Formula; Space group; Case; Functional; Remark; Volume [Å3/atom]; observed
antiperovskite La3InO; Pm-3m; at 0.5 GPa; MS-PBEl; -; 26; -
CuInSb; F-43m; -; BEEF-vdW; -; 24; -
Al₂GaInN₄; C2/m; at 2.5 GPa; AM05; -; 10; -
ZnPb₃S₂Te₂; R3m; -; PET-OMat-S (machine-learned potential); -; 37; -
In₄TlI₅; Immm; -; GGA-PBEsol; -; 40; -
VB3; R-3m; -; r²SCAN; -; 8; -
InCsTe₂; C2; -; r²SCAN; -; 52; InCsTe2 (C2/c): volume 42.56 Å³/atom (293 K, diffraction)
MoSnS4; I-4; -; GGA-PBEsol; doubtful: two programs disagree under PBEsol; 27; -
Zn₄HgCdSe₆; P3m1; -; PET-OMat-S+D3(BJ) (machine-learned potential); -; 25; -
Ag₂BaS₂; I4₁/amd; -; PET-OMat-S (machine-learned potential); -; 28; Ag2BaS2 (P-3m1): volume 23.97 Å³/atom (diffraction)
NiCoZrHf; Amm2; -; HSE12s; -; 16; -
Au₂Nb₅Ta₃; Amm2; -; GGA-PBEsol; -; 17; -